crystal; space group; case; method; remark; result; measured
hcp cadmium; -; (0001) slab, 15.9 Å thick; r²SCAN; -; calculated electronic band gap 0.00 eV; bulk Cd (P63/mmc): band gap 0 eV (a metal, no gap)
As4P3I3; Cm; two-dimensional (2D) nanosheet, 2 monolayers; PBE+D3(BJ); doubtful: the gap is so narrow that the bands may be crossed or inverted; calculated electronic band gap 0.02 eV; -
Sn2GeSeTe2; P3m1; Sn_Se^{0}, supercell size: 24 atoms, reference: pure elements; PET-OMAD-S (machine-learned potential); -; E_f 1.21 eV; -
HgGeO3; R32; N_O (2-fold site), on 1 of 18 sublattice sites; PBE; -; "lattice parameter a 5.640 Å; c-axis lattice parameter 13.70 Å; mean distance between the dopant and its 2 nearest neighbours 2.006 Å; ΔV_atom/V_atom -0.033 %"; -
Sb2SSeI2; Pmn21; Mg substituting for Sb (3-fold site), 1 in 8; PBE+D3(BJ); -; substitution energy E_sub -0.85 eV; -
titanium phosphide (TiP); P63/mmc; (11-20) slab, 5.2 Å thick; LDA; -; calculated electronic band gap 0.00 eV; -
ordered W0.5Mo0.5Si2; P21/m; Bi_Si (next to 3 Mo, 5 Si and 2 W), doped with 6.25% bismuth; r²SCAN; -; "lattice parameter a 4.584 Å; unit cell dimension b 4.599 Å; c-axis lattice parameter 7.963 Å; mean distance between the dopant and its 10 nearest neighbours 2.757 Å; ΔV_atom/V_atom 4.347 %"; -
Cd2Zn2Se2TeS; P3m1; Cd_Te^{0}, 32-site supercell; PBE0@PBE; -; "calculated widest DOS gap near the Fermi level EF 1.437 eV; calculated gap between the highest occupied and lowest unoccupied levels 0.428 eV"; -
titanium dioxide(B); -; (100) slab, 5.9 Å thick; PBE; -; "⟨dNN⟩ 1.849 Å; slab thickness between the outermost nuclei 4.095 Å; shortest interatomic contact 1.798 Å"; -
PbCdSeTe; R3m; (11-20) slab, 4.3 Å thick; PBE; -; ionisation energy 5.01 eV; -
Ni2AuSn; P4/mmm; Cd_Sn, on 1 of 8 sublattice sites; PBE; -; average DOS within approximately ±0.4 eV of the Fermi level 0.573 states/eV per atom; -
W5Mo; Cmmm; (010) slab, 9.0 Å thick; EAM (force field); -; surface energy per unit area 2.50 J m-2; -
NbMoC2; P-3m1; Ta_Nb, doped with 25% tantalum; LDA; -; average DOS within approximately ±0.4 eV of the Fermi level 0.625 states/eV per atom; -
MnCo3; P4/mmm; (110) slab, 3.9 Å thick; PBEsol; -; vacuum work function 4.88 eV; -
VTiO4; Cmmm; (100) surface, 6.5 Å film; MACE-MPA-0 (machine-learned potential); -; surface energy per unit area 0.21 J m-2; -
CoCu; R-3m; (11-20) slab, 6.2 Å thick; PBE+rVV10L; -; vacuum work function 4.57 eV; -
Al2Ga4Se3S3; Cm; -; r2SCAN+D3(BJ); -; average distance from Al to its 4 nearest neighbors 2.366 Å; -
SnPbS2; P4/mmm; -; PET-OMat-S (machine-learned potential); -; V/N 26.1 Å^3/atom; -
ordered Sn0.5Ge0.5; R3m; -; AM05+SOC; -; average DOS within approximately ±0.4 eV of the Fermi level 0.160 states/eV per atom; -
SnSi2Ge3; P1; -; optB88-vdW; -; calculated gap between the highest occupied and lowest unoccupied levels 0.018 eV; -
cubic boron arsenide; -; (110) slab, 15.2 Å thick; PBE; -; surface energy per unit area 1.44 J m-2; -
WSSe; P-3m1; -; HSE06@PBE; -; calculated electronic band gap 1.17 eV; WSSe (P3m1): optical gap 1.84 eV (film, 1 layer, photoluminescence band centre)
WMoP3As; Cm; Se_As, doped with 16.7% selenium; PBE; -; average DOS within approximately ±0.4 eV of the Fermi level 0.383 states/eV per atom; -
CaBiS2F; P4/nmm; two-dimensional (2D) nanosheet, 1 layer thick; PBEsol+D3(BJ); -; me* 0.10 m₀; -